Fe3Ge [Pm-3m]
functional: LDA
volume: 11.0 Å³/atom
expt.: Fe3Ge (P63/mmc): volume = 12.21 Å³/atom (diffraction)

Ga2Al4P3Sb3 [P-4m2], -3.6% biaxial (001) strain at constant perpendicular cell length
functional: PBEsol
energy relative to the unstrained cell: 32.70 meV/atom
mean in-plane stress, positive in tension: -6.378 GPa

Pb3Ge2Sn [I-4m2]
functional: PBEsol
energy of formation: 0.24 eV/atom

MnBi2O6 [P-31m], using the MgBi2O6 cell parameters
functional: PBEsol
net moment: 0.27 μB/atom